* C4H7ONICl (P-1): r²SCAN+rVV10 volume 11.7 Å³ per atom; vs experimental value: volume 12.05 Å³/atom (110 K, diffraction)
* MgSn3Te4 (P4/mmm): r²SCAN+rVV10 volume 30.5 Å³ per atom
* ZrRh2Si2 (No. 139): r2SCAN volume 15.2 Å³ per atom
* EuB2Se4 (No. 97): r2SCAN volume 22.1 Å³ per atom
* CoPdSb4 (No. 10): r2SCAN volume 22.0 Å³ per atom
* Ag3SbTe3 (No. 161): r²SCAN+rVV10 volume 28.5 Å³ per atom
* Sc4Ga3Al (No. 25): r2SCAN volume 20.2 Å³ per atom
* SrNi2In (No. 160): r2SCAN volume 21.8 Å³ per atom